DFT results

Th2PtCu3Sn4 (#115) was studied in GGA-PBE, where its computed band gap equals 0.00 eV. BaCa4Sb3 (P-31m) was studied in GGA-PBE, where its net moment equals 0.00 μB per atom. Within r2SCAN+rVV10, AlGe6VO16 (#47) is found to have a net moment of 0.00 μB per atom. SrPdP (#14) was studied in r²SCAN, where its volume equals 23.3 Å³ per atom. AgGeI3 (#156) was studied in r2SCAN+rVV10, where its energy of formation equals -0.23 eV per atom. a 10 µm thick 4H-C layer doped at 1 × 10¹⁶ cm⁻³ was studied in PBE bands corrected to HSE06 with PBE electron-phonon scattering, in energy-diffusion and device equations, where its breakdown voltage equals 1910 V. Pb5Zn2F14 (#2) was studied in r²SCAN, where its density equals 7.56 g/cm³ and its cohesive energy equals 3.94 eV/atom. Be-doped GaAs (10^19.88 cm⁻³) grown at 1000 °C with an anion share of 0.67 was studied in VASP (PBEsol with hybrid band edges), where its log10 of the holes per cm³ equals 19.87, its acceptor level equals 0.0202 eV, its log10 of the solubility per cm³ equals 20.71 and its supersaturation equals -0.322 eV. A (103)-oriented surface of HfCu2Si2 (#139) was studied in r²SCAN (remark: on (103), nearest to Hf and Si), where its barrier to splitting gaseous NH3 in r2SCAN equals 0.05 eV, its barrier to splitting adsorbed NH3 in r2SCAN equals 1.26 eV, its transition-state energy for splitting NH3 in r2SCAN equals 0.05 eV and its energy of NH3's fragments side by side in r2SCAN equals -0.64 eV. Within VASP (PBEsol), Ge:Ga ([Ga] = 10^20.55 cm⁻³) grown at 900 °C (remark: in holes, at the solubility limit) is found to have a log10 of the doping limit per cm³ of 20.96. BaAuAs (#194) was studied in r2SCAN+rVV10, where its density equals 8.39 g/cm³, its energy above competing phases equals -154 meV/atom, its cohesive energy equals 4.11 eV/atom and its states at Fermi level equals 0.03 per eV per atom. CaAl2O(BO3)2 (#155) was studied in r2SCAN+rVV10, where its hole mass in the heaviest direction equals 16.89 mₑ, its holes' distance to the next band at their edge equals 0.32 eV, its electrons' least distance to the next band, among the states near their edge equals 1.95 eV and its holes' least distance to the next band, among the states near their edge equals 0.00 eV. Ba2Pa6OsIr (#225) was studied in r²SCAN, where its energy of formation equals 0.44 eV per atom. A (211)-oriented surface of CoNi3B4 (#38) was studied in PET-MAD, where its transition-state energy for splitting H2O by a learned potential, which relaxed the structures equals 0.30 eV, its adsorption energy of whole H2O by a learned potential, which relaxed the structures equals -0.49 eV and its energy of H2O's fragments side by side by a learned potential, which relaxed the structures equals -0.93 eV. Experiment gives Li2Si2O5 (Ccc2) a formation enthalpy of -2560 kJ/mol (powder, 298.15 K, hydrofluoric acid solution calorimetry). Li2Si2O5 (#37) was studied in r²SCAN, where its energy of formation equals -2.83 eV per atom. Within r²SCAN, Sb3O4Cl (P4/mmm) is found to have a net moment of 0.00 μB per atom. NaLiTiF6 (#149) was studied in r2SCAN+rVV10, where its volume equals 11.9 Å³ per atom. Within r²SCAN, LaTh3N5 (#156) is found to have a net moment of 0.00 μB per atom. CaRuF6 (R-3) was studied in r²SCAN (remark: the magnetic order is undecided), where its net moment equals 0.25 μB per atom. Na3ErCl6 (P-3c1) was studied in r²SCAN, where its density equals 2.93 g/cm³ and its energy above competing phases equals 0 meV/atom. Within r²SCAN, a (11-21)-oriented surface of RuB (#187) is found to have a surface energy of 2.84 J/m². Within r²SCAN, Ba2Zn (#139) is found to have a density of 4.30 g/cm³, an energy above competing phases of -16 meV/atom, a cohesive energy of 2.00 eV/atom and a states at Fermi level of 1.10 per eV per atom. Within HSE, F on a 3-fold site neighboring Y in a 2 nm HfO2 film over a 1.4 nm SiO2 interfacial layer with a +0.2 V dipole layer is found to have a binding energy of 0.541 eV. Within r2SCAN+rVV10, PbBi2O6 (#162) is found to have a net moment of 0.00 μB per atom. The (100) surface of CoBe3 (Pm-3m) (no spin) was studied in GGA-PBE, where its surface energy equals 2.36 J/m². MgPt2Au (#10) was studied in r²SCAN, where its computed band gap equals 0.00 eV. CaLa2S3F2 (#129) was studied in the learned potential PET-MAD, where its height above the crystal of the lowest other structure found, in a learned potential at its own relaxed structures equals 10 meV per atom. Within r2SCAN+rVV10, a (010)-oriented surface of CaAu2 (#74) is found to have a surface energy of 1.12 J/m². Within r²SCAN, BaUSi2O8 (#63) is found to have an energy of formation of -3.23 eV per atom. Within VASP (PBEsol), Ta-doped MoS2 (10^18.5 cm⁻³) grown at 650 °C with an anion share of 0.3 is found to have a log10 of the holes per cm³ of 18.02, an acceptor level of 0.0980 eV, a log10 of the solubility per cm³ of 20.79 and a supersaturation of -0.986 eV. Ce2ReN3 (#71) was studied in r2SCAN+rVV10, where its density equals 10.10 g/cm³, its energy above competing phases equals -43 meV/atom, its cohesive energy equals 6.56 eV/atom and its states at Fermi level equals 0.55 per eV per atom. Within r2SCAN+rVV10, AuAcO2 (#166) is found to have a computed band gap of 2.60 eV.